DFT results

lithium indium telluride (P-3m1), at 2 GPa by PBE0+SOC → calculated bandgap energy 1.2 eV; vs expt.: LiInTe2 (tetragonal, I-42d) at ambient pressure: band gap = 1.5 eV (direct)
ordered ZrAl$_{0.5}$In$_{0.5}$ (I4/mmm), on the lattice of Zr2ZnIn by DFT-PBEsol → density of states N(E) averaged over approximately E$_{F}$ ± 0.2 eV 0.684 states/eV per atom, Fermi-surface average of v$_{F}$ 4.412 10⁵ m/s, intraband plasma frequency ω$_{p}$ (isotropic average) 4.621 eV, Drude ħω_p (ab-plane component) 5.143 eV, c-axis Drude plasma frequency 3.341 eV, ρ$_{0λ}$ averaged over transport directions 11.73 10⁻¹⁶ Ω m²
CuInSiSe$_{4}$ (I-4) by AM05 → effective mass of electrons 0.16 m₀
ordered Ta$_{0.5}$Nb$_{2.5}$Mo$_{2}$Rh (I4/mmm) by r2SCAN+SOC → E$_{f}$ -0.2 eV atom⁻¹
TaNiP (P63/mmc) by DFT-r2SCAN → phonon-limited basal-plane resistivity at 300 K 88.64 uOhm cm, c-axis electron-phonon resistivity at 300 K 97.36 uOhm cm, electron-phonon coupling strength λ 0.456, electron mean free path at 300 K 3.548 nm
ordered In$_{0.5}$Al$_{0.5}$P (P3m1), +3% biaxial strain in the (0001) plane, other dimensions held by DFT-PBEsol → strain energy 21.70 meV atom⁻¹, mean in-plane stress σ$_{∥}$ (positive = tensile) 4.791 GPa
monoclinic RbTaOI4 (C2) by rSCAN (remark: doubtful) → harmonic mean of the directional hole effective masses 0.889 m₀
BaBeAsH (P3m1) by MACE-MPA-0 (machine-learned potential) → VRH shear modulus G 39.48 GPa, polycrystalline Young's modulus (Hill) 96.34 GPa, elastic constant C$_{11}$ 119.5 GPa, elastic constant C$_{12}$ 33.68 GPa, elastic constant C$_{13}$ 32.15 GPa, elastic constant C$_{33}$ 87.16 GPa
L12 triiron aluminide by r2SCAN+rVV10 → density of states N(E) averaged over approximately E$_{F}$ ± 0.4 eV 0.437 states/eV per atom, electron spin polarization in an energy window around E$_{F}$ -46.71 %, maximum spin magnetic moment on a single atom 2.561 μ_B; vs expt.: Fe3Al (phase not stated): ordered moment = 1.46 μB (for Fe, Fe_A site, simple-cubic sublattice, neutron diffraction)
molybdenum diphosphide (Cmc2$_{1}$) by DFT-HSE06 → density of states N(E) averaged over approximately E$_{F}$ ± 0.2 eV 0.114 states/eV per atom
TaPO$_{5}$ (P4/nmm), at 10 GPa by DFT-PBEsol → average volume per atom 11 Å³/atom; vs expt.: TaPO5 (P21/c) at ambient pressure: volume = 14.08 Å³/atom (diffraction)
Li$_{2}$BaMg$_{2}$Ga$_{2}$ (R-3m) by DFT (LDA) → calculated bandgap energy 0.0 eV
Ca$_{4}$AuGa (P4/mmm), on the lattice of Sr4AuGa by DFT-PBEsol → phonon-limited basal-plane resistivity at 300 K 33.78 uOhm cm, c-axis electron-phonon resistivity at 300 K 33.00 uOhm cm, electron-phonon coupling strength λ 0.328, electron mean free path at 300 K 7.519 nm
TiMoS$_{2}$Te$_{2}$ (P3m1) by vdW-DF-cx → lowest optical-branch frequency at the BZ center (negative for an imaginary mode) 20.50 cm⁻¹
HfAu2 (P6/mmm) by DFT (LDA) → calculated bandgap energy 0.0 eV
lead metatantalate (P4/mmm) by DFT-r2SCAN → average volume per atom 14 Å³/atom